Calculated properties

Ta2LaSrO3N3 (space group No. 8)
functional: HSE06
volume per atom: 13 A^3/atom

B20 nickel monosilicide (space group No. 198)
functional: r2SCAN
volume per atom: 11 A^3/atom
lab value: NiSi (Pnma): volume = 12.09 Å³/atom (diffraction)

Tm3Sb5O12 (space group No. 217)
functional: r2SCAN
volume per atom: 15 A^3/atom

magnesium tetraboride (MgB4) (space group No. 62)
functional: r2SCAN+rVV10
volume per atom: 9 A^3/atom
lab value: volume = 9.04 Å³/atom (diffraction)

Ca5Sn2 (space group Cccm)
functional: r2SCAN
volume per atom: 33 A^3/atom

ZnSc4N3 (space group P63/mmc)
functional: r2SCAN
volume per atom: 14 A^3/atom

SnIn3Li6 (space group No. 11)
functional: r2SCAN
volume per atom: 19 A^3/atom

potassium hexafluorotitanate(IV) (K2TiF6) (space group No. 164)
functional: HSE06
volume per atom: 15 A^3/atom
lab value: volume = 14.63 Å³/atom (diffraction)

Nb3P (space group No. 86)
functional: r2SCAN
volume per atom: 16 A^3/atom

TlZr3N (space group No. 221)
functional: r2SCAN
volume per atom: 18 A^3/atom

Pd4SrAs2 (space group No. 65)
functional: r2SCAN
volume per atom: 19 A^3/atom

Fe2Ba2LiN3 (space group No. 15)
functional: r2SCAN
volume per atom: 17 A^3/atom

Ge5As2Te8 (space group P-3m1)
functional: r2SCAN+D4
volume per atom: 27 A^3/atom

Al2Cu15La2 (space group No. 166)
functional: r2SCAN
volume per atom: 14 A^3/atom

VNaO2F2 (space group No. 13)
functional: r2SCAN
volume per atom: 12 A^3/atom
lab value: VNaO2F2 (P21): volume = 12.96 Å³/atom (diffraction)

KMoO(PO4)Cl (space group P4/nmm)
functional: r2SCAN+U
volume per atom: 17 A^3/atom